Relaxed structures from a DFT study of Mn on Si's site in Si3N4 (P63/m)

They can include metastable forms and reference structures, such as a clean host or a free molecule. Learned potentials proposed many of the starting structures, and made any amorphous part.

A periodic cell (MnN48Si35, net moment 3 μB), relaxed in DD-RSH-CAM:
84
Lattice="3.8028 -6.5866 5.8122 -7.6055 0 5.8122 -3.8028 -6.5866 -5.8122" pbc="T T T"
N -2.787 -8.76 -2.179
N -6.221 -6.396 -2.155
N -2.414 -4.606 -2.159
Si -4.006 -3.913 -2.114
N -1.051 -11.004 -0.883
Si -3.593 -9.272 -0.731
N -5.172 -8.557 -0.722
N -9.019 -6.798 -0.734
N -1.425 -6.788 -0.727
Si -6.216 -5.431 -0.712
Si -1.58 -5.062 -0.715
N -4.811 -4.415 -0.671
N -1.373 -1.959 -0.729
Mn -0.262 -10.532 0.726
N -7.601 -8.778 0.714
N -2.774 -8.788 0.727
N 0 -8.711 0.725
Si -6.01 -8.104 0.728
Si -8.986 -7.741 0.724
Si -1.407 -7.723 0.728
N -6.197 -6.381 0.737
N -2.411 -4.609 0.738
N -3.792 -2.187 0.734
Si -2.202 -1.502 0.727
Si -3.997 -3.906 0.755
Si -2.429 -12.024 2.213
Si -5.391 -11.661 2.164
N -3.806 -10.984 2.176
Si -3.594 -9.271 2.184
N -5.172 -8.553 2.179
N -9.018 -6.796 2.183
N -1.428 -6.79 2.185
Si -6.218 -5.429 2.184
Si 1.392 -5.425 2.168
Si -9.19 -5.074 2.204
Si -1.58 -5.063 2.188
N -7.602 -4.393 2.185
N -4.814 -4.412 2.191
N 0.009 -4.388 2.18
Si -7.394 -2.677 2.181
Si 0.211 -2.671 2.179
N -1.372 -1.959 2.182
N -1.049 -11.012 2.334
N -6.221 -11.2 3.609
Si -7.806 -10.492 3.567
N -7.599 -8.776 3.611
N -2.787 -8.762 3.633
Si -6.011 -8.102 3.631
Si 1.587 -8.111 3.626
Si -8.987 -7.746 3.634
Si -1.381 -7.748 3.633
N -6.192 -6.378 3.633
N 1.387 -6.395 3.607
N -2.42 -4.614 3.634
Si -4.004 -3.913 3.631
N -6.587 -2.176 3.631
N -3.801 -2.201 3.63
Si -2.212 -1.525 3.64
Si -5.181 -1.162 3.628
N 0 -8.785 3.651
Si 1.375 -5.435 5.05
Si -5.387 -11.662 5.057
N -3.799 -10.98 5.085
Si -3.591 -9.264 5.083
N -5.174 -8.557 5.083
N -1.411 -6.799 5.086
Si -6.217 -5.426 5.08
Si -1.589 -5.074 5.082
N -7.596 -4.387 5.091
N -4.814 -4.411 5.07
N -0.004 -4.398 5.082
Si -7.396 -2.669 5.085
N -6.198 -11.226 6.537
N -2.786 -8.767 6.539
Si -5.998 -8.095 6.535
Si -1.381 -7.749 6.537
N -6.186 -6.374 6.529
N 1.441 -6.354 6.536
N -2.422 -4.618 6.527
Si -4.003 -3.908 6.509
N -6.589 -2.17 6.538
N -4.812 -4.409 7.938
N -5.176 -8.56 7.988
N -1.408 -6.799 7.986

A periodic cell (MnN48Si35, charge -1, net moment 4 μB), relaxed in DD-RSH-CAM with forces of up to 0.13 eV/Å left:
84
Lattice="3.8028 -6.5866 5.8122 -7.6055 0 5.8122 -3.8028 -6.5866 -5.8122" pbc="T T T"
N -2.796 -8.748 -2.18
N -2.405 -4.601 -2.182
N -6.252 -6.417 -2.149
Si -4.024 -3.945 -2.145
N -1.129 -11.024 -0.906
Si -3.587 -9.278 -0.727
N -5.174 -8.561 -0.72
N -9.003 -6.8 -0.734
N -1.431 -6.779 -0.733
Si -6.202 -5.438 -0.721
Si -1.583 -5.056 -0.731
N -4.788 -4.443 -0.67
N -1.377 -1.956 -0.731
Mn -0.23 -10.478 0.727
N -7.602 -8.78 0.714
N -2.775 -8.767 0.726
N 0.031 -8.651 0.726
Si -6.011 -8.106 0.73
Si -8.981 -7.733 0.727
Si -1.383 -7.717 0.727
N -6.191 -6.384 0.738
N -2.399 -4.603 0.734
Si -3.988 -3.916 0.748
N -3.797 -2.198 0.733
Si -2.213 -1.501 0.725
Si -2.457 -12.029 2.216
Si -5.414 -11.661 2.177
N -3.836 -10.985 2.168
Si -3.589 -9.277 2.179
N -5.174 -8.557 2.18
N -8.997 -6.801 2.189
N -1.437 -6.781 2.187
Si -6.202 -5.435 2.187
Si 1.393 -5.422 2.174
Si -9.158 -5.066 2.179
Si -1.578 -5.061 2.188
N -7.563 -4.39 2.216
N -4.796 -4.424 2.187
N 0.009 -4.381 2.183
Si -7.388 -2.678 2.183
Si 0.21 -2.665 2.18
N -1.377 -1.961 2.18
N -1.12 -11.04 2.36
N -6.226 -11.206 3.631
Si -7.832 -10.516 3.602
N -7.602 -8.79 3.625
N -2.791 -8.753 3.628
N -0.009 -8.807 3.646
Si -6.013 -8.113 3.637
Si 1.574 -8.122 3.617
Si -1.378 -7.753 3.626
Si -8.982 -7.749 3.638
N -6.185 -6.383 3.638
N 1.343 -6.412 3.597
N -2.422 -4.615 3.635
Si -4.002 -3.914 3.628
N -6.582 -2.171 3.635
N -3.802 -2.208 3.622
Si -2.216 -1.531 3.641
Si -5.175 -1.159 3.632
Si 1.347 -5.442 5.046
Si -5.358 -11.653 5.082
N -3.763 -10.977 5.053
Si -3.583 -9.266 5.08
N -5.158 -8.545 5.083
N -1.418 -6.804 5.083
Si -6.214 -5.418 5.079
Si -1.604 -5.079 5.088
N -7.597 -4.381 5.092
N -4.817 -4.398 5.064
N -0.032 -4.398 5.086
Si -7.398 -2.663 5.084
N -6.082 -11.202 6.538
N -2.779 -8.77 6.539
Si -5.991 -8.071 6.535
Si -1.378 -7.751 6.536
N 1.388 -6.37 6.536
N -6.154 -6.345 6.527
N -2.443 -4.632 6.531
Si -4.013 -3.908 6.515
N -6.591 -2.161 6.538
N -4.814 -4.405 7.944
N -5.159 -8.544 7.989
N -1.417 -6.802 7.987

A periodic cell (MnN48Si35, charge -2, net moment 5 μB), relaxed in DD-RSH-CAM:
84
Lattice="3.8028 -6.5866 5.8122 -7.6055 0 5.8122 -3.8028 -6.5866 -5.8122" pbc="T T T"
N -2.801 -8.741 -2.179
N -2.395 -4.59 -2.188
N -6.273 -6.436 -2.14
Si -4.025 -3.953 -2.146
N -1.168 -11.043 -0.973
Si -3.58 -9.284 -0.723
N -5.174 -8.569 -0.719
N -8.985 -6.82 -0.747
N -1.46 -6.762 -0.739
Si -6.194 -5.439 -0.725
Si -1.584 -5.047 -0.739
N -4.772 -4.458 -0.656
N -1.379 -1.952 -0.737
Mn -0.279 -10.514 0.728
N -7.596 -8.779 0.708
N -2.788 -8.753 0.727
N 0.03 -8.536 0.739
Si -6.006 -8.107 0.733
Si -8.975 -7.729 0.728
Si -1.379 -7.697 0.73
N -6.186 -6.385 0.74
N -2.386 -4.586 0.737
N -3.797 -2.2 0.734
Si -2.214 -1.499 0.721
Si -3.981 -3.919 0.75
Si -2.462 -12.036 2.226
Si -5.418 -11.664 2.18
N -3.845 -10.989 2.16
Si -3.585 -9.282 2.178
N -5.176 -8.56 2.185
N -8.977 -6.817 2.201
N -1.476 -6.764 2.2
Si -6.198 -5.437 2.19
Si 1.408 -5.411 2.175
Si -9.151 -5.08 2.167
Si -1.573 -5.052 2.192
N -7.551 -4.393 2.229
N -4.786 -4.434 2.187
N 0.015 -4.375 2.186
Si -7.395 -2.681 2.182
Si 0.214 -2.66 2.181
N -1.375 -1.961 2.177
N -1.157 -11.063 2.428
N -6.222 -11.215 3.632
Si -7.829 -10.518 3.607
N -7.598 -8.791 3.629
N -2.799 -8.748 3.63
Si -6.013 -8.116 3.647
Si 1.562 -8.129 3.605
Si -1.384 -7.752 3.621
N -6.176 -6.381 3.643
N 1.316 -6.425 3.58
N -2.417 -4.602 3.64
Si -3.997 -3.914 3.623
N -6.582 -2.171 3.632
N -3.799 -2.215 3.608
Si -2.216 -1.538 3.643
Si -5.171 -1.166 3.624
N -0.019 -8.81 3.659
Si -8.979 -7.751 3.65
N -3.749 -10.981 5.038
Si 1.342 -5.449 5.032
Si -5.348 -11.67 5.091
Si -3.59 -9.27 5.079
N -5.156 -8.54 5.089
N -1.427 -6.806 5.085
Si -6.204 -5.407 5.081
Si -1.606 -5.081 5.09
N -7.593 -4.376 5.094
N -4.813 -4.382 5.056
N -0.04 -4.403 5.089
Si -7.399 -2.658 5.082
N -6.033 -11.272 6.535
N -2.778 -8.777 6.539
Si -6.011 -8.047 6.536
Si -1.381 -7.756 6.533
N 1.378 -6.374 6.535
N -6.096 -6.307 6.526
N -2.447 -4.638 6.531
Si -4.009 -3.904 6.511
N -6.591 -2.153 6.536
N -4.806 -4.389 7.936
N -5.156 -8.539 7.986
N -1.421 -6.807 7.982

A periodic cell (MnN48Si35, charge -3, net moment 4 μB), relaxed in DD-RSH-CAM:
84
Lattice="3.8028 -6.5866 5.8122 -7.6055 0 5.8122 -3.8028 -6.5866 -5.8122" pbc="T T T"
N -2.802 -8.725 -2.178
N -6.281 -6.411 -2.195
N -2.365 -4.586 -2.16
Si -3.981 -3.937 -2.094
N -1.132 -11.016 -1.07
Si -6.203 -5.44 -0.774
Si -3.591 -9.275 -0.724
N -5.18 -8.545 -0.731
N -8.997 -6.809 -0.749
N -1.438 -6.769 -0.736
Si -1.56 -5.055 -0.725
N -1.378 -2 -0.732
N -4.768 -4.477 -0.637
Mn -0.486 -10.571 0.728
N -7.597 -8.772 0.694
N -2.801 -8.722 0.722
N 0.015 -8.583 0.737
Si -6.009 -8.089 0.72
Si -8.979 -7.721 0.723
Si -1.367 -7.707 0.734
N -6.208 -6.372 0.726
N -2.379 -4.602 0.749
N -3.821 -2.257 0.748
Si -2.233 -1.581 0.724
Si -3.991 -3.963 0.767
Si -2.402 -11.96 2.071
Si -5.394 -11.664 2.169
N -3.845 -10.972 2.158
Si -3.59 -9.275 2.169
N -5.175 -8.536 2.176
N -8.985 -6.801 2.193
N -1.455 -6.772 2.208
Si -6.221 -5.435 2.185
Si 1.434 -5.42 2.215
Si -9.187 -5.061 2.152
Si -1.552 -5.06 2.2
N -4.794 -4.457 2.202
N -7.573 -4.387 2.22
N 0.034 -4.382 2.192
Si -7.406 -2.675 2.185
Si 0.217 -2.668 2.188
N -1.382 -2.009 2.182
N -1.105 -11.066 2.522
N -6.2 -11.205 3.611
Si -7.787 -10.496 3.555
N -7.587 -8.768 3.595
N -2.803 -8.742 3.628
Si -6.007 -8.102 3.641
Si 1.574 -8.089 3.629
Si -1.376 -7.758 3.631
Si -8.976 -7.743 3.641
N -6.184 -6.373 3.647
N 1.345 -6.397 3.632
N -2.418 -4.618 3.636
Si -3.991 -3.918 3.62
N -6.58 -2.173 3.634
N -3.8 -2.215 3.606
Si -2.22 -1.502 3.625
Si -5.168 -1.16 3.624
N 0.001 -8.794 3.694
N -3.765 -10.975 5.044
Si -5.376 -11.65 5.101
Si -3.597 -9.266 5.077
N -5.164 -8.536 5.089
N -1.43 -6.811 5.091
Si -6.192 -5.419 5.101
Si -1.591 -5.082 5.088
N -7.572 -4.382 5.108
N -4.803 -4.389 5.05
N -0.047 -4.387 5.076
Si -7.391 -2.666 5.085
Si 1.4 -5.371 5.176
N -6.102 -11.258 6.531
N -2.79 -8.776 6.541
Si -6.035 -8.071 6.545
Si -1.375 -7.77 6.534
N 1.328 -6.495 6.529
N -6.095 -6.323 6.546
N -2.439 -4.635 6.523
Si -3.997 -3.901 6.494
N -6.588 -2.155 6.541
N -4.79 -4.38 7.906
N -5.165 -8.535 7.996
N -1.426 -6.813 7.976
